Relaxed structures from a DFT study of interstitial Co in ZnSe (F-43m)

They can include metastable forms and reference structures, such as a clean host or a free molecule. Learned potentials proposed many of the starting structures, and made any amorphous part.

A periodic cell (CoSe27Zn27, charge +1, net moment 2 μB), relaxed in HSE06:
55
Lattice="-8.4998 0 8.4998 0 8.4998 8.4998 -8.4998 8.4998 0" pbc="T T T"
Zn -5.654 5.654 0
Zn -8.498 5.673 2.835
Zn -5.672 8.497 2.836
Se -4.254 4.249 4.243
Se -7.083 7.078 4.248
Se -9.914 9.907 4.241
Zn -2.833 2.835 5.627
Zn -5.67 5.671 5.661
Zn -8.498 8.498 5.659
Zn -5.655 11.333 5.677
Zn -14.081 8.59 5.753
Zn -8.586 14.085 5.75
Se -7.088 4.249 7.075
Se -9.911 7.074 7.075
Se -4.252 7.081 7.076
Se -12.708 9.948 7.123
Se -7.079 9.905 7.077
Se -9.949 12.708 7.116
Zn -5.705 2.835 8.498
Zn -8.512 5.655 8.498
Zn -2.834 5.701 8.498
Zn -11.332 8.46 8.499
Zn -5.655 8.51 8.499
Zn -8.462 11.334 8.497
Zn -2.835 11.333 8.496
Se -9.919 4.241 9.909
Se -12.753 7.074 9.921
Se -7.086 7.079 9.941
Se -15.588 9.908 9.918
Se -9.955 9.949 9.874
Se -4.248 9.914 9.91
Se -12.715 12.706 9.881
Se -7.079 12.747 9.921
Se -9.915 15.583 9.918
Zn -8.584 8.586 11.248
Zn -14.083 14.084 11.244
Zn -8.512 2.838 11.32
Zn -11.33 5.654 11.319
Zn -2.841 8.511 11.32
Zn -5.654 11.33 11.32
Zn -11.333 11.333 11.367
Se -9.887 7.08 12.745
Se -12.753 9.906 12.75
Se -7.085 9.883 12.748
Se -15.579 12.775 12.749
Co -7.076 7.084 12.759
Se -9.911 12.748 12.75
Se -12.781 15.574 12.753
Zn -11.331 8.512 14.176
Zn -8.513 11.332 14.177
Zn -11.334 14.153 14.177
Se -9.918 9.914 15.584
Se -12.748 12.742 15.583
Se -15.578 15.576 15.552
Zn -8.513 8.512 16.997
